Calculated properties

Crystal  Symmetry  System  Theory  Remark  Result  observed
cubic tin carbide (SnC)  F-43m, #216  in the TiC lattice  HSE  doubtful: the pseudopotential, basis or grid may have caused an error  computed E<sub>g</sub>^dir 4.472 eV  -
LaOBiS<sub>2</sub>  -  two-dimensional crystal, biaxial strain ε<sub>∥</sub> = +1.6%  GGA-PBE  -  computed E<sub>g</sub>^dir 0.961 eV  -
diamond cubic silicon  -  -  r²SCAN  -  ν<sub>VRH</sub> 0.212; empirical Vickers hardness estimate 10.47 GPa; polycrystalline longitudinal sound velocity 9.054 km s⁻¹; polycrystalline transverse sound velocity 5.470 km s⁻¹; θ<sub>D</sub> from elastic constants 662.0 K  Poisson's ratio 0.23 (polycrystal), Vickers hardness 11.7 GPa (175 g load), longitudinal speed of sound 9.2 km/s, transverse speed of sound 5.84 km/s, Debye temperature 645 K (compiled low-temperature limit)
trigonal CdZnSSe  P3m1, #156  -  GGA-PBE  without LO-TO splitting  maximum zone-center phonon frequency (no LO-TO splitting) 281 1/cm  -
orthorhombic TiTaSi<sub>4</sub>  F222, #22  +3% strain applied along the [100] axis  AM05  -  DOS within ~0.2 eV of E<sub>F</sub> 0.252 states/eV per atom  -
trigonal LiMgAlF<sub>6</sub>  P312, #149  -  HSE06@PBE  -  computed VBM–CBM gap 10.1 eV  -
tetragonal Hf<sub>2</sub>ZrTiS<sub>8</sub>  P-42m, #111  at 2.5 gigapascals  GGA-PBE  doubtful  harmonic mean of the directional hole effective masses 0.815 m₀  -
In2Al4N5Sb  P3m1  -  rev-vdW-DF2  -  DOS within ~0.4 eV of E<sub>F</sub> 0.115 states/eV per atom  -
rhombohedral Hf<sub>6</sub>NbC<sub>4</sub>N<sub>3</sub>  R3m, #160  -  PET-OMAD-S (machine-learned potential)  -  enthalpy of formation -1.3 eV/atom  -
monoclinic InGaNAs  Pm, #6  +1% strain applied along the [010] axis  r²SCAN+rVV10  -  DOS within ~0.2 eV of E<sub>F</sub> 0.083 states/eV per atom  -
L12 Pd<sub>3</sub>Au  Pm-3m, #221  -  GGA-PBEsol  -  wavenumber of the lowest-lying optical phonon at the Brillouin zone centre (negative if imaginary) 123.9 1/cm  -
rhombohedral MoSTe  R3m, #160  -  vdW-DF-cx  without LO-TO splitting  maximum zone-center phonon frequency (no LO-TO splitting) 408 1/cm  -
tetragonal Sn<sub>4</sub>ZnSe<sub>5</sub>  I4/mmm, #139  at 3 gigapascals  GGA-PBEsol  -  average volume per atom 24 Å³ per atom  -
Nb2S2SeTe  P3m1  P3m1 order with 8% unlike pairs  GGA-PBEsol  -  DOS within ~0.4 eV of E<sub>F</sub> 0.688 states/eV per atom  -
trigonal Mg<sub>4</sub>Bi<sub>2</sub>O<sub>9</sub>  P-3c1, #165  -  r²SCAN  doubtful: it includes the strain energy of another functional's geometry  enthalpy of formation -2.0 eV/atom  -
monoclinic Pb<sub>3</sub>SnTi<sub>2</sub>O<sub>9</sub>  Pm, #6  -  GGA-PBEsol  -  mean distance d<sub>avg</sub> of the 6 nearest atoms from the Sn site 2.054 angstrom  -
HfGe2SiO8  Pmmm  -  SevenNet-l3i5 (machine-learned potential)  without LO-TO splitting  maximum zone-center phonon frequency (no LO-TO splitting) 881 1/cm  -
orthorhombic barium titanate (BaTiO<sub>3</sub>)  Amm2, #38  +3% strain applied along the [010] axis  GGA-PBEsol  without LO-TO splitting  maximum zone-center phonon frequency (no LO-TO splitting) 533 1/cm  unstrained BaTiO3 (Amm2): highest zone-centre phonon 532 cm⁻¹ (Raman scattering)
trigonal Cd<sub>3</sub>S<sub>2</sub>Se  P-3m1, #164  +1.5% (10-10) biaxial strain, out-of-plane dimension fixed  GGA-PBE  doubtful: it includes the strain energy of another functional's geometry  strain energy E<sub>s</sub> -11.82 meV atom⁻¹  -
tetragonal ZrWO<sub>5</sub>  I4mm, #107  -  r²SCAN  -  computed VBM–CBM gap 1.8 eV  -
orthorhombic bismuth niobate (BiNbO<sub>4</sub>)  Cmmm, #65  at 16 gigapascals  GGA-PBEsol  -  lattice constant a 6.995 angstrom; unit-cell edge length b 6.996 angstrom; unit-cell parameter c 3.153 angstrom; crystal density 7.876 g/cm^3; average nearest-neighbor distance 1.992 angstrom; distance from oxygen to the closest atom in its first coordination shell 1.895 angstrom  BiNbO4 (phase not stated) at ambient pressure: density 7.297 g/cm³ (from XRD lattice parameters)
trigonal Mg<sub>2</sub>CdZnO<sub>4</sub>  P3m1, #156  at 3 gigapascals  HSE06+D4  -  computed E<sub>g</sub>^dir 2.526 eV  -
rhombohedral Co<sub>3</sub>Au<sub>3</sub>Sn<sub>2</sub>  R3m, #160  -  LAK  -  DOS within ~0.2 eV of E<sub>F</sub> 0.443 states/eV per atom; spin polarization near E<sub>F</sub> -28.83 %; largest local magnetic moment (spin contribution) 2.141 μ_B  -
cubic potassium niobate  -  +2.4% strain applied along the [111] axis  GGA-PBE  -  average volume per atom 13 Å³ per atom  unstrained KNbO3 (P4mm): volume 12.98 Å³/atom (diffraction)
rhombohedral Nb<sub>4</sub>Te<sub>3</sub>  R-3m, #166  in the Bi<sub>4</sub>Te<sub>3</sub> lattice  r²SCAN+rVV10  -  average nearest-neighbor distance 2.774 angstrom; avg. 1NN shell distance (Nb site) 2.788 angstrom  -
HgGeN2  P-6m2  -  PBE+D3(BJ)  -  enthalpy of formation 1.2 eV/atom  -
MoReS<sub>4</sub>  -  two-dimensional crystal, biaxial strain ε<sub>∥</sub> = +2.4%  GGA-PBE  -  work function φ 4.3 eV  -
rock-salt LaAs  Fm-3m  +1% uniaxial strain along [110]  GGA-PBE  doubtful  DOS within ~0.2 eV of E<sub>F</sub> 0.102 states/eV per atom  -
orthorhombic CaZn<sub>2</sub>Cu<sub>3</sub>  Cmmm, #65  ε = +3% along [100], all other strain components zero  GGA-PBEsol  doubtful  strain energy E<sub>s</sub> 4.653 meV atom⁻¹  -
monoclinic potassium hexabromostannate  -  -0.5% equibiaxial strain in (001)  r²SCAN  -  average volume per atom 33 Å³ per atom  -
tetragonal SrSnO<sub>2</sub>S  P4/mmm, #123  at 3 gigapascals  PET-OMat-S (machine-learned potential)  -  average volume per atom 17 Å³ per atom  -
tetragonal Fe<sub>3</sub>Pt<sub>2</sub>Ni<sub>3</sub>  P4mm, #99  -  MACE-MPA-0 (machine-learned potential)  -  wavenumber of the lowest-lying optical phonon at the Brillouin zone centre (negative if imaginary) 89.94 1/cm  -